First-principles data

1. HfTiN2 (P4/mmm): PET-MAD-S 1.6 (machine-learned potential) enthalpy of formation -1.93 eV per atom
2. Rb4PdPtCl8 (I4/mmm): DFT-PBEsol enthalpy of formation -1.41 eV per atom
3. WMoS4 (Pmmn), sheet, 1 layer: DFT (LDA) (remark: doubtful: it includes the strain energy of another functional's geometry) enthalpy of formation -1.02 eV per atom
4. NaBiS2 (Fdd2): DFT-PBE enthalpy of formation -0.80 eV per atom
5. zinc blende AlAs (F-43m): DFT-r2SCAN (remark: doubtful: it includes the strain energy of another functional's geometry) enthalpy of formation -0.63 eV per atom; vs experiment: formation enthalpy = -27.8 kcal/mol (298 K)
6. WMoSi4 (C2/m): DFT (LDA) (remark: doubtful: it includes the strain energy of another functional's geometry) enthalpy of formation -0.51 eV per atom
7. TiTaNbAl9 (Cm): SevenNet-0 (machine-learned potential) enthalpy of formation -0.38 eV per atom
8. TiGeSi (Fdd2): DFT-PBE (remark: doubtful: it includes the strain energy of another functional's geometry) enthalpy of formation -0.42 eV per atom
9. Al3InGa2P2Sb4 (C2): PET-MAD-S 1.6 (machine-learned potential) enthalpy of formation -0.32 eV per atom
10. Hf3N4 (I-43d): DFT-PBE (remark: doubtful: it includes the strain energy of another functional's geometry) enthalpy of formation -1.46 eV per atom
11. NaCl-type LuN: DFT-PBE (remark: doubtful: it includes the strain energy of another functional's geometry) enthalpy of formation -1.91 eV per atom; vs experiment: formation enthalpy = -72.2 kcal/mol (NaCl type)
12. In3GaAlSb5 (Pm): DFT-PBE enthalpy of formation -0.12 eV per atom
13. CaYScTe2Se2 (P2/m): DFT-PBEsol enthalpy of formation -1.62 eV per atom
14. MoSe2 (P21/m), two-dimensional crystal, 1 monolayer: rev-vdW-DF2 enthalpy of formation -0.50 eV per atom
15. InGaAl2O6 (R3): DFT-PBEsol enthalpy of formation -2.43 eV per atom
16. PbGeCl4 (Pmn21): DFT-PBE enthalpy of formation -1.00 eV per atom
17. TaSnSe4 (P2/m), two-dimensional crystal, 1 monolayer: DFT (LDA) enthalpy of formation -0.46 eV per atom
18. CuZr2 (I4/mmm): DFT-r2SCAN enthalpy of formation -0.14 eV per atom; vs experiment: formation enthalpy = -32.85 kJ/mol (high-temperature calorimetry)
19. Zr3GeO8 (I-42m): DFT-PBEsol enthalpy of formation -3.13 eV per atom
20. WC (P63/mmc): DFT-PBE enthalpy of formation 0.00 eV per atom; vs experiment: WC (P-6m2): formation enthalpy = -38 kJ/mol (298 K)
21. VCrF6 (R-3): DFT-PBEsol enthalpy of formation -2.73 eV per atom
22. HfZrTi6N8 (P2/m): DFT-PBEsol (remark: doubtful: it includes the strain energy of another functional's geometry) enthalpy of formation -1.88 eV per atom
23. HfTiSi2 (P21/m): SevenNet-0 (machine-learned potential) enthalpy of formation -0.82 eV per atom
24. HfTiNi2Sn2 (Pmn21): DFT-r2SCAN enthalpy of formation -0.63 eV per atom